| compound | symmetry | case | method | remark | result | experiment |
|---|---|---|---|---|---|---|
| CrO8Ti2V2 | #1 | - | r2SCAN+U with the gap of HSE06, with independent particles | - | extinction coefficient κ of the film at a wavelength of 193 nm 1.12; Re(ñ) of the film at 193 nm 2.26 | - |
| As2GaGeIn | #44 | - | r2SCAN+rVV10 | - | ρ 5.47 g/cm³; energy above the convex hull of competing phases 57 meV/atom; E_coh per atom 3.44 eV per atom | - |
| Ca3ISe3Y | #221 | - | r2SCAN+rVV10 | - | ρ 4.57 g/cm³; energy above the convex hull of competing phases 175 meV/atom; E_coh per atom 4.46 eV per atom; density of states at the Fermi level 0.33 per eV per atom | - |
| Ag2As2CaSr | #164 | - | rev-vdW-DF2 | - | ΔH_f -0.81 eV per atom | - |
| Au2CdSiTe4 | #121 | - | r2SCAN+rVV10 | - | ρ 7.14 g/cm³; E_coh per atom 3.08 eV per atom; density of states at the Fermi level 0.002 per eV per atom | - |
| barium pyrocarbonate (BaC2O5) | #7 | - | DFT-HSE06 | without LO-TO splitting | highest Γ-point phonon frequency 1746 cm⁻¹ | - |
| Fe5MnSi2 | #123 | - | DFT-r2SCAN | - | magnetization M 0.00 μ_B/atom | - |
| Mg6AgZn3 | P63mc | compare: mixture | DFT (LDA) | - | volume in the local-density approximation 18.30 Å^3/atom; LDA-calculated formation enthalpy ΔH_f at 0 K -0.099 eV per atom | - |
| Li2NiSi | #216 | - | DFT-PBEsol | - | modulus of rigidity 59 GPa; Young's modulus 145 GPa | - |
| Bi2Mn2O7 | #227 | double counting: following, bands: pbesol, kelvin: 600, wavelength: 633 | PBEsol+DMFT at 600 K with no U on the anions, paramagnetic, at long wavelengths | - | long-wavelength refractive index from DMFT 3.07 | - |
| Ca2NbO6Sc | #146 | - | DFT-r2SCAN | - | ΔH_f -3.40 eV per atom | - |
| PbCu2SiTe4 | I-42m | - | DFT-r2SCAN | - | magnetization M 0.00 μ_B/atom | - |
| Cs4S3Te3 | #1 | (011) face | r2SCAN+rVV10 | - | surface energy per unit area 0.26 J/m² | - |
| zirconium monoarsenide (ZrAs) | #225 | - | DFT-r2SCAN | - | magnetization M 0.00 μ_B/atom | - |
| As2Ga2Ge2Sr | #166 | - | r2SCAN+rVV10 | - | ΔH_f -0.56 eV per atom | - |
| Al4C7Si4 | #164 | - | Meep, on r2SCAN with the gap of HSE06 | - | flat-lens zone efficiency η under 532 nm illumination 68 % | - |
| CaCo3Ti4O12 | R3 | - | HSE06, on the structure from r2SCAN+U | - | optical permittivity ε_opt 5.55 | - |
| copper dialuminide (CuAl2) | #64 | - | r2SCAN+rVV10 | - | modulus of rigidity 70 GPa; Young's modulus 172 GPa | CuAl2 (I4/mcm): shear modulus = 41.4 GPa (4.2 K, ultrasonic pulse-echo), Young's modulus = 103 GPa |
| triclinic niobium trisulfide | - | - | HSE06+D3 | - | calculated smallest valence-to-conduction band separation at the same k-point 1.30 eV; ρ 4.36 g/cm³; energy above the convex hull of competing phases -44 meV/atom | density = 4.143 g/cm³ (distorted ZrSe3 type); NbS3 (type II, P21/m): band gap = 0.38 eV (Peierls (CDW) gap 2Δ, below the Peierls transition, resistivity) |
| MgN14Sc3Ti9 | #146 | - | r2SCAN, for the best-conducting or the mean polarisation | - | lowest plasmon excitation energy (polarization-averaged or polarized along the best-conducting direction) 1.63 eV | - |
| BaGa3LaO7 | #35 | - | DFT-HSE06 | - | calculated smallest valence-to-conduction band separation at the same k-point 5.12 eV; calculated band-gap energy (incl. SOC) 5.10 eV | - |
| Al3GeRbSb2 | #40 | temperature: 300 | DFT-r2SCAN | - | κ_L along c at 300 K (r2SCAN-BTE) 0.85 W m-1 K-1 | - |
| HfTaPt4 | Amm2 | (010) surface | DFT-r2SCAN | - | surface energy per unit area 2.19 J/m² | - |
| Na3S3SbSe | #161 | - | DFT-r2SCAN | - | r2SCAN electronic dielectric constant 4.58 | - |